DFT results

With DFT-r2SCAN, we obtain for the cesium iridium oxide Cs3IrO5 [P4/mbm, tetragonal] a site magnetic moment (max.) of 0.99 μB and a saturation magnetization of 0.11 T.

With DFT-r2SCAN, we obtain for La3HgN [Imma] (no spin) a rigidity modulus of 29 GPa and a Young's modulus of elasticity of 76 GPa.

With DFT-r2SCAN, we obtain for Li2TiO3 [P4/nmm] a mean atomic volume of 11.5 Å3/atom. As measured, Li2TiO3 (C2/c) has a volume of 8.86 Å³/atom (diffraction).

With DD-r²SCANH with spin-orbit coupling, we obtain for the potassium bismuth telluride KBiTe2 [R-3m, rhombohedral] a DD-r²SCANH Eg(min. direct) − Eg(fundamental) of 0.12 eV.

Calculations on the potassium manganese oxide KMn5O10 [P-1, triclinic] with r²SCAN+U yield a mean atomic volume of 11.8 Å3/atom.

With r²SCAN+rVV10, we obtain for Cs2SeBr6 [Fm-3m] an E_form of -1.11 eV/atom.

Calculations on alpha-NaVO3 [C2/c, monoclinic] with DFT-r2SCAN yield a mean atomic volume of 13.8 Å3/atom. When NaVO3 (Cc) is measured, the volume is 13.74 Å³/atom (diffraction).

With DFT-PBEsol, we obtain for MnNi6Al [P4/mmm] a magnetization M of 0.60 μ_B/atom. In the lab, MnNi6Al (alloy, Pm-3m) shows a saturation moment per atom of 0.4662 μB (vibrating sample magnetometer down to 4.2 K).

Calculations on TlNdTe2 [R-3m] with r²SCAN+rVV10 yield a mean atomic volume of 36.1 Å3/atom.

Calculations on ZnMnCrO4 [C2/c] (element: Mn) with r²SCAN+U+V yield a mean U_LR (r2SCAN) of 6.26 eV and an average metal–ligand intersite Hubbard V from linear response (r2SCAN) of 0.85 eV.

Calculations on the gadolinium cobalt boride GdCoB2 [Pnma, orthorhombic] with DFT-r2SCAN yield a rigidity modulus of 104 GPa and a Young's modulus of elasticity of 253 GPa.

With DFT-HSE06, we obtain for wurtzite MnO [P63mc] a theoretical electronic band gap of 1.97 eV. Experiment gives MnO (Fm-3m) a band gap of 3.7 eV.

With DFT-r2SCAN, we obtain for MnCo2Ga2 intermetallic [P-3m1, trigonal] an E_form of -0.09 eV/atom.

With DFT-r2SCAN, we obtain for Eu2(OH)F3 [Pmn21, orthorhombic] (remark: the magnetic order is undecided) a magnetization M of 2.00 μ_B/atom.

Calculations on the strontium zinc arsenide SrZn2As2 [P-3m1, trigonal] with DFT-HSE06 yield a theoretical smallest direct gap of 1.15 eV.

With DFT-HSE06, we obtain for 1T-HfSe2 [P-3m1] a theoretical smallest direct gap of 2.25 eV. Experiment gives it a smallest direct gap of 2.02 eV (1T, reflectivity).

Calculations on Mn(HPO3)(HPO4) [P1, triclinic] with r²SCAN+U yield a theoretical electronic band gap of 2.43 eV.

With PBE0, we obtain for the lutetium indium fluoride LuInF6 [Fm-3m, cubic] an E_form of -3.46 eV/atom.

With r²SCAN+rVV10, we obtain for the nickel zirconium telluride Ni5Zr3Te6 [Cm, monoclinic] a ρ of 7.12 g/cm³, an energy relative to competing phases of -21 meV atom⁻¹, an E_coh of 4.81 eV/atom and an electronic density of states at the Fermi level N(EF) of 0.05 per eV per atom.

With r²SCAN+rVV10, we obtain for the rubidium thallium nickel sulfide RbTlNi3S4 [Fmm2, orthorhombic] a theoretical smallest direct gap of 1.07 eV.

With a study of an altermagnet's splitting in HSE06 (with r²SCAN's k-mesh correction), we obtain for CoFeO(AsO4) [C2/c, monoclinic] (remark: from a coarse k-mesh) an average altermagnetic spin splitting (HSE06) of 0.068 eV.

Calculations on KFeSi2O6 [C2, monoclinic] with r²SCAN+U yield a ρ of 2.53 g/cm³. Measurements on KFeSi2O6 (Fe-leucite, I41/a) find a density of 2.695 g/cm³ (X-ray density).

With DFT-PBE, we obtain for the cesium hafnium sulfide Cs4HfS4 [P-421c, tetragonal] a ρ of 3.81 g/cm³, an energy relative to competing phases of -27 meV atom⁻¹ and an E_coh of 3.78 eV/atom.

With r²SCAN+rVV10, we obtain for the cesium silver iron bromide Cs2AgFeBr6 [R-3m, rhombohedral] an E_form of -1.24 eV/atom.

With DFT-HSE06, we obtain for the cadmium aluminum telluride Cd2Al2Te5 [Imm2, orthorhombic] a theoretical smallest direct gap of 1.35 eV.

Calculations on AgO [I41/amd] with DFT-PBE yield a theoretical electronic band gap of 0.10 eV. Experimentally, AgO (P21/c) has a band gap of 1.0 eV (lower end of a quoted experimental range).

With DFT-PBE, we obtain for W2OsBe3 intermetallic [P63/mmc, hexagonal] a theoretical electronic band gap of 0.00 eV.

With r²SCAN+rVV10, we obtain for the cesium lithium aluminum chloride Cs2Li2Al3Cl13 [P1, triclinic] a mean atomic volume of 27.1 Å3/atom.

Calculations on UOs2Ga2 [Fddd] with DFT-PBE yield a theoretical electronic band gap of 0.00 eV.

Calculations on Sn5Ge2As2Te10 [R-3m] with r²SCAN+rVV10 yield an E_form of -0.14 eV/atom.

Calculations on the rubidium potassium cadmium oxide Rb5K5Cd3O8 [Cm, monoclinic] with DFT-r2SCAN yield a theoretical electronic band gap of 1.48 eV.

With DFT-r2SCAN, we obtain for the cesium gold telluride CsAu3Te2 [P63/mmc, hexagonal] a mean atomic volume of 40.4 Å3/atom.